Calculated properties

Ag₄SnSb [P4/mmm], +0.5% biaxial strain in the (110) plane by DFT (LDA) -> mean atomic volume 18.9 Å³ per atom
TiPtAu₂ [P4/mmm] by DFT-PBEsol (remark: without LO-TO splitting) -> highest-frequency Γ mode without LO–TO splitting 205 cm^-1
SnSe₂ [R3̄m] by rVV10 -> enthalpy of formation -0.29 eV/atom; vs measured: SnSe2 (P-3m1): formation enthalpy = -120 kJ/mol (298 K, thermochemical tables)
Be₂Cd₂ZnTe₅ [R3m] by PET-OMat-S+D3(BJ) (machine-learned potential) (remark: without LO-TO splitting) -> highest-frequency Γ mode without LO–TO splitting 487 cm^-1
SnCl2 [C2/m] by rVV10 -> theoretical lowest direct bandgap 2.326 eV; vs measured: SnCl2 (Pnma): band gap = 3.9 eV (300 K, diffuse reflectance)
AgCu₂AsTe₄ [I4̄2m] by PET-OMAD-S (machine-learned potential) -> enthalpy of formation 0.03 eV/atom
NbRhSn half-Heusler, +1.5% uniaxial strain along [111] by r2SCANh -> theoretical Eg 1.35 eV
LuAl₂Ga₂N₅ [R3m] by SevenNet-l3i5 (machine-learned potential) (remark: doubtful: the cell is unstable against strain in DFT) -> incompressibility 169 GPa
ordered Ga₀.₆₂₅Al₀.₃₇₅As [R3m] by DFT-PBEsol (remark: without LO-TO splitting) -> highest-frequency Γ mode without LO–TO splitting 377 cm^-1
Al₂Te₃ [I4₁md] by DFT (r2SCAN) -> lowest zone-center optical phonon frequency (negative if imaginary) 36.19 cm^-1
LiCaZrAu [F4̄3m] by DFT-PBEsol -> mean atomic volume 20.7 Å³ per atom
orthorhombic V₂O₅ [Pmmn], +1% biaxial strain in the (001) plane by DFT (r2SCAN) -> lowest zone-center optical phonon frequency (negative if imaginary) 66.08 cm^-1, mean electronic dielectric constant ε∞ 5.153, static refractive index n(0) averaged over directions 2.270; vs measured: unstrained V2O5 (Pmmn): electronic permittivity = 4, refractive index = 2.42
TiSi4TaC6 [P3m1], +2.4% biaxial strain in the (10-10) plane, other dimensions held by WC (remark: doubtful: the average over energy may be far from the value at the Fermi level itself, and can even change the other way) -> mean density of states in a window of roughly ±0.4 eV centred on EF 0.185 states/eV per atom
MgCd₂ZnSe₄ [Cm] by MACE-MPA-0 (machine-learned potential) -> mean atomic volume 27.8 Å³ per atom
ordered Sn₀.₂₅Si₀.₇₅ [P6̄m2] by DFT (r2SCAN) -> a-axis lattice constant 4.027 Å, unit-cell edge length c 13.38 Å, ρ_calc 3.588 g/cc, average nearest-neighbor distance 2.422 Å
ordered Cd₀.₂Zn₀.₈O [I4̄m2] by MACE-MPA-0 (machine-learned potential) -> lowest zone-center optical phonon frequency (negative if imaginary) 59.78 cm^-1